Simulation summary

Mo₂ReS₆ in P3m1, (0001) biaxial strain, ε = +1.5% / PBE+D3(BJ) / lattice parameter along the a axis 3.206 Å / c-axis lattice parameter 17.66 Å / theoretical density 6.027 g cm⁻³ / mean NN distance 2.403 Å / minimum first-shell coordination distance d_min of Re 2.386 Å / maximum first-shell Re–neighbour separation r_max 2.391 Å
KLaSn₂O₆ in P4/mmm, (001) biaxial strain, ε = +0.8% / DFT-PBEsol / V/N 13.5 Å³ per atom
Sn2ZnS2Se in P3m1 / PET-OMAD-S (machine-learned potential) (remark: without LO-TO splitting) / top zone-centre optical mode 336 cm⁻¹
PtPd₂ in I4/mmm, -2% [100] uniaxial strain / DFT-PBE / V/N 15.3 Å³ per atom
MgZn₂O₃ in Cmc2₁ / RPBE / V/N 12.8 Å³ per atom
tetragonal ZrOS in P4/nmm, -0.75% biaxial strain in the (001) plane / GW (G0W0@PBE) / calculated Eg (direct) 1.575 eV
WVC2 in Pmm2 / DFT-PBEsol / lattice parameter along the a axis 2.759 Å / unit cell dimension b 2.854 Å / c-axis lattice parameter 4.932 Å / theoretical density 11.07 g cm⁻³ / mean NN distance 2.137 Å
AgLiCl₂ in R3̄m, +1% [0001] uniaxial strain / PBE+D3 / E_strained − E_unstrained 0.242 meV/atom / axial stress under uniaxial loading (tensile positive) 0.418 GPa
WO₃ (tungstic oxide) in Pm3̄m, +1.2% [111] uniaxial strain / MACE-MPA-0 (machine-learned potential) / V/N 14.4 Å³ per atom [experiment: unstrained WO3 (P21/c): volume 13.24 Å³/atom (diffraction)]
LiPd₂FeO₄ in C2/m, (010) biaxial strain, ε = +1% / DFT-PBE / total magnetic moment per atom 0.29 μB/atom
Ca₂In₂O₅ in Ima2, (001) biaxial strain, ε = -1% / DFT-PBE / V/N 14.4 Å³ per atom
LiZnNbO4 in P4122, +0.8% uniaxial strain along [001] / vdW-DF-cx / hole effective mass (harmonic mean over directions) 2.646 m₀